DFT results

hybrid DFT (HSE06) gives Cu (copper) a mean atomic volume of 12 A^3/atom. Measurements on Cu (Fm-3m) find a volume of 11.79 Å³/atom (293 K, diffraction).

DFT-PBEsol predicts that Ti4Al3 (P6/mmm) (-1% uniaxial strain along [11-20]) has a mean atomic volume of 16 A^3/atom.

DFT (LDA) gives ScNiZnAl (F-43m) a mean atomic volume of 14 A^3/atom.

DFT-PBEsol gives Ta3Ni4 (I4/mmm) a mean atomic volume of 14 A^3/atom.

MACE-MPA-0 (machine-learned potential) predicts that Na5CuN2 (I4/mmm) (at 4 GPa) has a mean atomic volume of 21 A^3/atom.

DFT-PBEsol gives SrCu3 (R-3m) a mean atomic volume of 19 A^3/atom.

DFT-PBEsol gives Cs4CuAuAs2 (C2/m) a mean atomic volume of 34 A^3/atom.

rev-vdW-DF2 predicts that GaS (R-3m) (+1% biaxial strain in the (10-10) plane) has a mean atomic volume of 22 A^3/atom. When unstrained GaS (P63/mmc) is measured, the volume is 21.57 Å³/atom (diffraction).

DFT (r2SCAN) predicts that AgCuIn2Se2Te2 (C2) has a mean atomic volume of 29 A^3/atom.

MEAM (force field) predicts that 3C-silicon carbide (-1% biaxial strain in the (111) plane) has a mean atomic volume of 10 A^3/atom. Measurements on unstrained SiC (F-43m) find a volume of 10.35 Å³/atom (diffraction).

DFT-PBEsol gives MgGa2HfN4 (P2/m) a mean atomic volume of 10 A^3/atom.

HSE06+D3 predicts that paraguanajuatite (bismuth(III) selenide) (+0.5% uniaxial strain along [11-20]) has a mean atomic volume of 29 A^3/atom. As measured, unstrained Bi2Se3 (R-3m) has a volume of 28.38 Å³/atom (diffraction).

r2SCAN+rVV10 predicts that Cr2NiIr5 (I4/mmm) has a mean atomic volume of 13 A^3/atom.

SevenNet-0 (machine-learned potential) gives CsIrF6 (R-3m) a mean atomic volume of 19 A^3/atom.

DFT-PBEsol predicts that MnIr2Al3 (P4/mmm) has a mean atomic volume of 13 A^3/atom.

PET-OMAD-S+D3(BJ) (machine-learned potential) gives Ta2O5 (tantala) (Pbam) (-1% uniaxial strain along [100]) a mean atomic volume of 17 A^3/atom. Experiment gives unstrained Ta2O5 (Pmmm) a volume of 12.73 Å³/atom (diffraction).